Calculated properties

* Hf3Si3N8 (R3), +3.38% shear strain between [0001] and [1-100]: DFT-PBEsol (remark: doubtful) electron band mass 1.01 m0
* zinc-blende GaAs (F-43m): GW (G0W0@PBE) computed lowest direct band-gap energy E_dir 1.218 eV; vs experiment: band gap 1.42 eV (300 K)
* InGaS₂ (P-6m2), uniaxially strained by -2.25% along [1-100], zero transverse strain: PET-OMAD-S+D3(BJ) (machine-learned potential) strain-induced change in total energy 3.175 meV/atom, uniaxial normal stress (compression negative) -2.136 GPa
* ZrWTe₈ (P422): WC formation energy -0.25 eV atom⁻¹
* SnSi₄Ge₅ (Cm), +4.5% uniaxial deformation along [001]: GFN1-xTB (tight binding) computed E_gap 0.16 eV
* TaNb₃As₂P₂ (Cm), -1.6% uniaxial deformation along [010]: DFT-PBE longest As–neighbour distance in the first coordination sphere 2.648 Å, average strain perpendicular to the loading direction 0.547 %
* GeSi3 (R3): GFN1-xTB (tight binding) V/N 22.6 Å3/atom
* ScGaO₃ (Pm-3m): DFT-r2SCAN V/N 13.1 Å3/atom
* HgMnSeTe (P3m1): MACE-MPA-0 (machine-learned potential) lowest zone-center optical phonon frequency (negative if imaginary) 34.18 1/cm
* Ga₄Se₃S (P3m1): HSE06@PBE computed lowest direct band-gap energy E_dir 1.750 eV
* PtIr₃Ge₂Si₂ (Amm2): MACE-MPA-0 (machine-learned potential) formation energy -0.35 eV atom⁻¹
* Hf2SnSiO8 (I-4m2), +1.5% biaxial strain in the (001) plane: DFT (LDA) strain-induced change in total energy 6.179 meV/atom, mean biaxial stress (tension positive) 5.516 GPa
* Au₂ClI (Amm2): rev-vdW-DF2 formation energy -0.02 eV atom⁻¹
* Ga₇AlAs₈ (Cm), -1% biaxial strain parallel to (100): DFT-PBE electron band mass 0.03 m0
* Tl₃SbS₃ (R3m), +0.75% uniaxial deformation along [11-20]: DFT-r2SCAN computed lowest direct band-gap energy E_dir 1.786 eV
* AuCuO₄ (Amm2), under an applied pressure of 1 GPa: PBE+D3(BJ) unit cell dimension a 4.474 Å, c-axis lattice parameter 9.949 Å, mass density 8.093 g/cm^3, volume change -1.625 %
* Pd₄GeSi₃ (Pm), (001) plane strained biaxially by +3.6%, remaining dimensions unchanged: DFT-PBEsol DOS within ~0.2 eV of EF 0.247 states/eV per atom, strain-induced change in total energy 38.20 meV/atom, mean biaxial stress (tension positive) 10.46 GPa
* PtHg₂ (P4/mmm), -1.5% uniaxial deformation along [110]: DFT-PBEsol (remark: without LO-TO splitting) highest Γ-point phonon frequency 170 1/cm
* WMo₇N₈ (P-6m2), uniaxially strained by -3% along [1-100], zero transverse strain: DFT-r2SCAN (remark: doubtful: the average over energy may be far from the value at the Fermi level itself, and can even change the other way) DOS within ~0.4 eV of EF 0.346 states/eV per atom
* Cs4Ge3S3 (Fmm2), at 1 GPa: DFT-r2SCAN unit cell dimension a 8.855 Å, lattice parameter b 10.23 Å, c-axis lattice parameter 15.44 Å, mass density 4.017 g/cm^3, mean NN distance 2.799 Å, shortest S–neighbor distance in the first coordination shell 2.208 Å
* BiSbSe₃, nanosheet: DFT-PBE electron affinity (EA) 5.05 eV
* GaAl₂P₃ (P3m1): r2SCANh computed E_gap 2.40 eV
* TaNb₂C₃ (P-3m1), +2.4% uniaxial deformation along [0001]: DFT-PBE unit cell dimension a 3.149 Å, c-axis lattice parameter 7.954 Å, mass density 9.791 g/cm^3, mean NN distance 2.243 Å, shortest C–neighbor distance in the first coordination shell 2.241 Å, longest C–neighbour distance in the first coordination sphere 2.265 Å
* Cu₂ScGaO₄ (P-3m1): AM05+U V/N 11.8 Å3/atom
* Mo₂CSi (R-3m): DFT-r2SCAN V/N 12.9 Å3/atom
* La2CH2 (I-4m2), at 2 GPa: DFT-r2SCAN V/N 24.7 Å3/atom
* Li₂Sr₆SbAsO₁₂ (R-3), +1.6% biaxial strain parallel to (11-20): DFT-r2SCAN (remark: doubtful) reciprocal of the direction-averaged inverse hole effective mass 2.231 m0
* L10 AuCu: SCAN V/N 14.1 Å3/atom; vs experiment: volume 14.39 Å³/atom (diffraction)
* Sc₅Al₃N₈ (C2/m): PET-OMat-S (machine-learned potential) lowest zone-center optical phonon frequency (negative if imaginary) 172.2 1/cm
* B2 NiZn: DFT-r2SCAN DOS within ~0.2 eV of EF 0.571 states/eV per atom, average vF 4.802 10⁵ m/s
* lanthanum scandate (P3m1), under an applied pressure of 8 GPa: DFT-PBEsol electron band mass 1.04 m0
* GaAlN₂ (R3m), +4.5% shear deformation between [11-20] and [1-100]: SevenNet-0 (machine-learned potential) lowest zone-center optical phonon frequency (negative if imaginary) 176.0 1/cm